DFT results

## In5GaN6 (space group P2)
HSE06 results
calculated largest energy gap near the Fermi level: 0.794 eV
calculated HOMO-LUMO energy gap ΔE_HL: 0.794 eV

## AgCu2PS4 (space group Pmn21), point defect Br_S (site 1 of 3), 1-in-16 replacement
B1WC results
remark: doubtful
calculated largest energy gap near the Fermi level: 0.948 eV

## Br5Pb2Rb (space group I4/mcm), neutral point defect V_Pb, cell size N_atoms = 32
r2SCAN results
calculated largest energy gap near the Fermi level: 1.705 eV
calculated HOMO-LUMO energy gap ΔE_HL: 1.705 eV
experiment: undoped Br5Pb2Rb (tetragonal layered, I4/mcm): optical gap 3.51 eV (powder, optical absorption spectroscopy)

## ordered Rb1.5Na0.5BeF4 (space group P-3m1)
HSE06 results
calculated largest energy gap near the Fermi level: 9.088 eV
calculated HOMO-LUMO energy gap ΔE_HL: 9.088 eV

## MgGa2SnN4 (space group Pm)
PBEsol results
calculated largest energy gap near the Fermi level: 0.884 eV
calculated HOMO-LUMO energy gap ΔE_HL: 0.884 eV

## BaBiMg2Sb (space group P3m1)
HSE06 results
calculated largest energy gap near the Fermi level: 1.276 eV
calculated HOMO-LUMO energy gap ΔE_HL: 1.276 eV

## ordered ZnS0.25Se0.75 (space group P-43m), neutral point defect S_Zn, cell size N_atoms = 32
MVS results
calculated largest energy gap near the Fermi level: 1.529 eV
calculated HOMO-LUMO energy gap ΔE_HL: 1.529 eV

## alpha-zinc phosphide, point defect As_P (site 2 of 3), 1-in-16 replacement
SCAN0 results
calculated largest energy gap near the Fermi level: 1.858 eV
calculated HOMO-LUMO energy gap ΔE_HL: 1.858 eV
experiment: undoped Zn3P2 (P42/nmc): band gap 1.5 eV (300 K, direct)

## ordered GeSe0.25Te0.75 (space group Cm)
HSE06 results
calculated largest energy gap near the Fermi level: 0.699 eV
calculated HOMO-LUMO energy gap ΔE_HL: 0.699 eV

## GaAlSb2 (space group C222), neutral Ga-on-Al antisite (site 1 of 2), 24-atom cell
DD-r2SCANH results
calculated largest energy gap near the Fermi level: 1.091 eV
calculated HOMO-LUMO energy gap ΔE_HL: 1.091 eV

## Ag2Se2SnTe (space group Cm), point defect As_Te, 1-in-6 replacement
HSE06 results
calculated largest energy gap near the Fermi level: 0.724 eV
calculated HOMO-LUMO energy gap ΔE_HL: 0.000 eV

## spinel CdIn2O4 (space group Fd-3m), Ga substituting for In, 25% Ga
HISS results
calculated largest energy gap near the Fermi level: 3.652 eV
calculated HOMO-LUMO energy gap ΔE_HL: 3.652 eV

## AgAsNa2S4 (space group I-4), neutral point defect S_Ag, cell size N_atoms = 32
HSE06 results
remark: doubtful
calculated largest energy gap near the Fermi level: 0.982 eV

## wurtz-stannite Cu2MgS4Si
RS-DDH results
calculated largest energy gap near the Fermi level: 3.186 eV
calculated HOMO-LUMO energy gap ΔE_HL: 3.186 eV
experiment: optical gap 3.2 eV (at an unstated temperature, by diffuse reflectance)

## LuO2 (space group C2/m), point defect P_O (next to 1 O), 1-in-16 replacement
HSEsol results
calculated largest energy gap near the Fermi level: 2.040 eV
calculated HOMO-LUMO energy gap ΔE_HL: 1.263 eV
net magnetic moment of the simulation cell (spin only): 1 Bohr magnetons
largest local magnetic moment (spin contribution): 0.154 Bohr magnetons

## MgMnO2 (space group P21/m), neutral point defect Mn_Mg (site 2 of 2), cell size N_atoms = 32
r2SCAN+rVV10 results
calculated largest energy gap near the Fermi level: 1.744 eV
calculated HOMO-LUMO energy gap ΔE_HL: 1.744 eV